DFT results

Compound; Space group; Theory; Volume [Å³ per atom]; experiment
3R-calcium digermanide; -; DFT-r2SCAN; 23.9; -
rhombohedral lutetium sesquiselenide; R3̄c; optB86b-vdW; 26.9; -
orthorhombic Ba₂SrTi₃O₉; Cmc2₁; DFT-r2SCAN; 13.0; -
hexagonal MgMn₃As₂; P6̄2m; DFT-r2SCAN; 16.3; -
rhombohedral KMnWF₆; R3; r2SCAN+U; 16.0; -
monoclinic Na₂NiRhO₆; C2/c; r2SCAN+U; 11.8; -
LuOI; P4/nmm; DFT-PBE; 25.9; volume 22.80 Å³/atom (293 K, diffraction)
TlAlTe2; I4/mcm; DFT-HSE06; 31.8; -
monoclinic LiLaAs₂; P2₁/m; DFT-r2SCAN; 22.2; -
orthorhombic GdMoC₂; Pnma; DFT (LDA); 12.6; -
CH3SBr; P21; r2SCAN+D4; 15.2; -
rhombohedral RbCr(CO₃)₂; R3̄; DFT-r2SCAN; 12.8; -
tetragonal CuAl₄As₃S₂; I4̄m2; r2SCAN+rVV10; 20.8; -
orthorhombic Y₃Ni₂Ge₃Si; Fdd2; DFT-r2SCAN; 19.0; -
MgV4O5; R3m; r2SCAN+U; 9.9; -
Mn2AlTe4; I-4; DFT-r2SCAN; 32.0; -
tetragonal CaEuAlO₄; I4mm; DFT-r2SCAN; 11.5; -
tetragonal WOs; P4/mmm; DFT-r2SCAN; 15.0; -
tetragonal LuPb₃; I4/mmm; DFT-r2SCAN; 28.2; -
monoclinic Lu₂YPt₂; C2/m; DFT-r2SCAN; 23.3; -
tetragonal KNbOF₃; P4mm; DFT-PBEsol; 18.3; -
tetragonal Rb₄Au₂Te; I4/mmm; DFT-r2SCAN; 42.1; -
trigonal Be₂VN₃; P3̄m1; DFT-r2SCAN; 8.0; -
tetragonal Zr₂Rh₂In; P4/mbm; DFT-r2SCAN; 18.7; -